Mg2H2O3 (space group P-3m1) (-3% uniaxial strain along [11-20], other dimensions held) was studied in PET-OMAD-S+D3(BJ) (machine-learned potential) (remark: without LO-TO splitting), where its highest Γ-point phonon frequency equals 3749 cm^-1. Within r2SCAN meta-GGA, Hf₂C (space group P3̄1m, No. 162) (fixed Nb₂C cell) is found to have an average nearest-neighbor distance of 2.191 Å and a mean Hf-site bond distance (CN = 3) of 2.192 Å. Within SOGGA11, Al₆P₅As (space group P4̄m2, No. 115) (remark: doubtful) is found to have a static relative permittivity of 11.2. As measured, B2O3 (amorphous, vitreous) has a refractive index of 1.463 (287.6 K). beta-B₂O₃ (space group Cmc2₁, No. 36) was studied in DFT-LDA, where its mean electronic dielectric constant ε∞ equals 3.022 and its mean long-wavelength refractive index equals 1.738. ordered Mg₀.₄Cd₀.₆S₀.₆Se₀.₄ (space group R3m, No. 160) ((0001) biaxial strain, ε = -3%) was studied in PET-MAD-S 1.6+D3(BJ) (machine-learned potential), where its lowest ω_opt(Γ) (< 0 if imaginary) equals 22.88 cm^-1. In the lab, Tl3AsSe3 (R3m) shows a volume of 28.50 Å³/atom (diffraction). Tl₃AsSe₃ (space group R3m, No. 160) was studied in DFT (PBEsol), where its atomic volume equals 27.8 Å³/atom. Within r2SCAN meta-GGA, arsenopyrite-type FeAsTe (-1% strain applied along the [010] axis) is found to have an atomic volume of 17.8 Å³/atom. InBiO4 (space group Cmmm) was studied in DFT-LDA (remark: without LO-TO splitting), where its highest Γ-point phonon frequency equals 658 cm^-1. Within HSE06 hybrid DFT, KZn2BSe3Cl2 (space group R32) is found to have a calculated lowest direct band-gap energy E_dir of 3.536 eV. CuGeSiP3 (space group Cm) was studied in DFT-LDA, where its D(E) averaged from about 0.2 eV below to about 0.2 eV above EF equals 0.082 states/eV per atom. InAl₂AsSb₂ (space group P3m1, No. 156) was studied in GW (G₀W₀@r²SCAN), where its calculated energy gap equals 0.63 eV. Within optPBE-vdW, InGaSe2Te (space group Cm) (-2.25% biaxial strain in the (001) plane, other dimensions held) is found to have a strain energy per atom of 9.742 meV atom⁻¹ and a mean biaxial stress (tension positive) of -2.382 GPa. Ba₂Cd₂P₂O (space group I4/mmm, No. 139) was studied in DFT (PBEsol), where its elastic stiffness c33 equals 79.77 GPa, its elastic stiffness c44 equals 16.42 GPa, its Hill-averaged Poisson ratio equals 0.286, its isotropic aggregate VP equals 3.850 km s⁻¹, its transverse sound velocity vt of the polycrystalline aggregate equals 2.108 km s⁻¹ and its ΘD (elastic) equals 243.2 K. Within DD-r²SCANH, CsClF (space group I4/mmm, No. 139) is found to have a calculated lowest direct band-gap energy E_dir of 7.316 eV. Within DFT (PBEsol), ordered LaIn₀.₅Al₀.₅ (space group P4/mmm, No. 123) is found to have an atomic volume of 28.0 Å³/atom. Ca5SeS3Te (space group Cm) was studied in PET-MAD-S 1.6 (machine-learned potential) (remark: without LO-TO splitting), where its highest Γ-point phonon frequency equals 259 cm^-1. CdSiBr₆ (space group R3̄, No. 148) was studied in BEEF-vdW, where its atomic volume equals 29.2 Å³/atom. Within WC, half-Heusler VFeSb (+1.5% strain applied along the [001] axis) is found to have a strain energy per atom of 2.506 meV atom⁻¹ and a uniaxial stress (tension positive) of 3.497 GPa. Within DFT (PBEsol), Mg5Pd (space group P4/mmm) is found to have an intrinsic resistivity at 300 K of 5.7 μΩ·cm. Within HISS+SOC, Ca₂ZnY (space group P4mm, No. 99) is found to have a calculated energy gap of 0.00 eV. Nb₅VN₃ (space group Cm, No. 8) was studied in DFT (PBEsol), where its calculated energy gap equals 0.00 eV. WNbRuNi (space group Pmmm, No. 47) was studied in HSE06 hybrid DFT, where its calculated energy gap equals 0.00 eV. BaCu₂Ni (space group R3m, No. 160) (fixed BaIr₂Ni cell) was studied in DFT (PBEsol), where its e-ph resistivity at 300 K (I ∥ ab) equals 8.425 μΩ·cm, its c-axis electron-phonon resistivity at 300 K equals 43.19 μΩ·cm, its electron-phonon coupling strength λ equals 0.207 and its 300 K electron mean free path equals 12.05 nm. Within PBEsol+DMFT, Rh₂AgGe (space group P4/mmm, No. 123) is found to have a largest screened d-shell local moment in the paramagnetic phase of 0.086 μ_B, a largest instantaneous d-shell magnetic moment of 1.182 μ_B and a mass enhancement m*/m of 1.185. ZrNbAlC (space group P6₃mc, No. 186) was studied in DFT (PBEsol), where its atomic volume equals 15.5 Å³/atom. Within r2SCAN meta-GGA, Ba2TlTaO6 (space group Fm-3m) is found to have a static relative permittivity of 41.3. Within DFT (PBEsol), MgMoRh₂ (space group P4/mmm, No. 123) (remark: without LO-TO splitting) is found to have a highest Γ-point phonon frequency of 294 cm^-1. KAg2PS4 (space group I-42m) was studied in PBEsol on HSE06 bands+SOC, where its directionally averaged electron mobility at 300 K equals 141.2 cm²/(V s), its mobility of electrons within the basal plane at T = 300 K equals 156.1 cm²/(V s), its mobility of electrons parallel to the c axis at T = 300 K equals 111.5 cm²/(V s), its direction-averaged hole drift mobility at 300 K equals 44.56 cm²/(V s), its μh,ab (300 K) equals 47.73 cm²/(V s) and its hole mobility μh along [001] at 300 K equals 38.20 cm²/(V s). Within r²SCAN+rVV10, Cu₂MnGeS₄ (space group I4̄, No. 82) is found to have an electron effective mass m* of 0.34 m₀. YZnAsO (space group R3̄m, No. 166) was studied in MACE-MPA-0 (machine-learned potential), where its atomic volume equals 17.9 Å³/atom. SrPdPt₂O₆ (space group Cmmm, No. 65) ((100) biaxial strain, ε = +1.5%) was studied in DFT (PBEsol), where its D(E) averaged from about 0.2 eV below to about 0.2 eV above EF equals 0.220 states/eV per atom, its strain energy per atom equals 5.000 meV atom⁻¹ and its mean biaxial stress (tension positive) equals 4.054 GPa. Within DFT (PBEsol), YGaO3 (space group R32) is found to have an atomic volume of 12.0 Å³/atom.